Computed values

RPBE run on Au, (111) film, about 7 Å thick, with Ag for the outermost Au finished: DOS within ~0.2 eV of E_F = 0.304 states/eV per atom
DFT (PBE) run on CsRbLu2Se4 (space group #12), (010)-oriented surface, 6.3 Å slab finished: surface energy = 0.51 J/m²
HSE06@PBE run on langasite-type Ba3Zn3P2TeO14, substitutional Bi impurity at the P site, 1 of 4 replaced (remark: doubtful) finished: theoretical largest energy gap near the Fermi level = 2.994 eV
DFT (PBE) run on C54 TiSi2 (space group Fddd) finished: DOS within ~0.2 eV of E_F = 0.356 states/eV per atom
PET-MAD-S 1.6 (machine-learned potential) run on NbVN2 (space group P-6m2), (11-20) surface, 8.6 Å film finished: surface energy = 3.20 J/m²
r²SCAN+D3(BJ) run on epsilon-gallium telluride finished: a-axis length = 4.070 Å, c lattice constant = 16.86 Å
HSE06@PBE run on ordered In0.75Al0.25P (space group #156), (11-20)-oriented surface, 6.1 Å slab finished: IP = 5.97 eV
DFT (PBE) run on CsCl-type cesium hydride (space group #221), (110)-oriented surface, 5.4 Å slab finished: surface energy = 0.14 J/m²
r2SCAN meta-GGA run on ordered MgS0.5Se0.5 (space group #160), (11-20)-oriented surface, 6.2 Å slab (remark: doubtful: it includes the strain energy of another functional's geometry) finished: surface energy = 0.61 J/m²
DFT (PBE) run on Ti2N2O (space group #9) finished: G_VRH = 92.61 GPa, E_VRH = 242.3 GPa, Poisson's ratio (Hill) = 0.308, longitudinal sound speed in the polycrystalline material = 8.750 km s⁻¹, transverse acoustic velocity v_T in polycrystalline form = 4.607 km s⁻¹
PBE+D3(BJ) run on ordered Ga0.75Al0.25P (space group #25), neutral Al antisite on the P site (next to 4 Ga), 32 atoms per supercell (remark: doubtful: the moment doesn't fit the electron count, so bands are partly filled on this k-mesh) finished: total spin moment m_s of the cell = 0.889 μB, largest local magnetic moment (spin contribution) = 0.276 μB
r2SCAN meta-GGA run on CaTiSiO5 (space group C2/c), neutral Ca vacancy, 32-atom cell, from the pure elements (remark: doubtful: it includes the strain energy of another functional's geometry) finished: formation enthalpy = 10.59 eV
MACE-MPA-0 (machine-learned potential) run on ordered NiSi0.5Ge0.5 (space group #26), (010)-oriented surface, 5.8 Å slab finished: surface energy = 1.85 J/m²
optB88-vdW run on Ni2Al5 (space group #12), neutral vacancy on the Al sublattice (next to 10 Al and 2 Ni), 28 atoms per supercell finished: DOS within ~0.4 eV of E_F = 0.365 states/eV per atom
DFT (PBEsol) run on BaCoNiAs2 (space group #119) finished: enthalpy of formation = -0.62 eV/atom
PBE+D3(BJ) run on P-gold(I) bromide, freestanding sheet, layer count 1 finished: effective mass of electrons = 1.62 m_e
PBE+D3(BJ) run on AsNbS4 (space group #8) finished: volume per atom = 20.0 A^3/atom
DFT (PBEsol) run on silver (space group #166), (11-20)-oriented surface, 4.3 Å slab finished: surface energy = 1.17 J/m²; vs expt.: Ag (Fm-3m): mean surface energy = 1.14 J/m²
DFT (PBEsol) run on T2-MgAl2C2 (space group #164) finished: a-axis length = 3.376 Å, c lattice constant = 5.770 Å; vs expt.: a = 3.377, c = 5.817 Å (298 K, diffraction)
DFT (PBEsol) run on beta-yttrium disilicate finished: shortest interatomic distance = 1.640 Å
r²SCAN+rVV10 run on HfSnO4 (space group #12), (110)-oriented surface, 11.3 Å slab (remark: doubtful: it includes the strain energy of another functional's geometry) finished: surface energy = 1.21 J/m²
DFT (PBEsol) run on copper dialuminide (space group #65), (010)-oriented surface, 11.6 Å slab finished: surface energy = 1.26 J/m²
HSE06 hybrid DFT run on SnGeS2Se2 (space group #6), freestanding sheet, 3L finished: theoretical bandgap energy = 0.59 eV
r2SCAN meta-GGA run on L12 PtAu3, (111)-oriented surface, 9.3 Å slab finished: E_vac − E_F = 5.39 eV
r2SCAN meta-GGA run on YGaSe3 (space group P3m1), sheet, 1 layer (remark: doubtful) finished: IP = 6.97 eV
DFT (PBE) run on zinc-blende copper(I) chloride finished: volume per atom = 20.6 A^3/atom; vs expt.: volume = 19.90 Å³/atom (diffraction)
PET-OMat-S (machine-learned potential) run on Ga2Al2AsP3 (space group #42) finished: G_VRH = 45.85 GPa, E_VRH = 114.2 GPa, formation energy referenced to the P-4m2 phases of GaAlAs2 and GaAlP2 = 3.580 meV atom⁻¹, Poisson's ratio (Hill) = 0.245, calculated Vickers hardness (empirical relation) = 6.923 GPa, longitudinal sound speed in the polycrystalline material = 6.241 km s⁻¹
LDA (VWN) run on KH (space group Fm-3m), (110) surface, 15.9 Å film finished: theoretical lowest direct bandgap = 2.714 eV
DFT (PBEsol) run on LaRu2P2 (space group I4/mmm), (101) surface, 11.3 Å film finished: average nearest-neighbour interatomic distance = 2.459 Å, extent of the slab's atomic coordinates along the surface normal = 10.19 Å, shortest interatomic distance = 2.234 Å
revPBE+D3(BJ) run on Cu3Ga (space group P63/mmc), (0001) surface, 6.4 Å film (remark: doubtful: it includes the strain energy of another functional's geometry) finished: surface energy = 2.26 J/m²
DFT (PBE) run on ordered Hf0.5Zr0.5O2 (space group #113), (001)-oriented surface, 19.3 Å slab (remark: doubtful: it includes the strain energy of another functional's geometry) finished: surface energy = 1.65 J/m²
r2SCAN meta-GGA run on NiCu5 (space group #12), (010)-oriented surface, 3.8 Å slab (remark: doubtful) finished: DOS within ~0.2 eV of E_F = 0.521 states/eV per atom